| formula | space group | case | theory | remark | result | experiment |
|---|---|---|---|---|---|---|
| HgPb2ICl3 | Cm | - | MACE-MPA-0 (machine-learned potential) | doubtful: it relaxed to a cell whose proportions differ from the given one's by over 8% | Voigt–Reuss–Hill shear modulus 2.68 GPa; Young's modulus (Voigt–Reuss–Hill average) 7.04 GPa; highest Γ-point phonon frequency of the simulation cell 178.3 cm-1; alloy formation enthalpy from the C2/m parent compounds HgPb$_{2}$Cl$_{4}$ and HgPb$_{2}$I$_{4}$ 5.228 meV per atom; ν$_{H}$ 0.311; longitudinal sound speed in the polycrystalline material 1.447 km s⁻¹ | - |
| ScIrGa$_{2}$ | Cmcm | at 3 GPa | DFT-r2SCAN | - | average volume per atom 16.3 Å³/atom | - |
| Ba2GaNbO6 | Fm-3m | - | mBJ | doubtful | electron effective mass m* 2.18 m₀ | - |
| α-Ga$_{2}$O$_{3}$ | R$\bar{3}$c | +3% isotropic strain within the (10$\bar{1}$0) plane | optB88-vdW | - | average volume per atom 10.6 Å³/atom | unstrained Ga2O3 (C2/m): volume = 10.44 Å³/atom (273 K, diffraction) |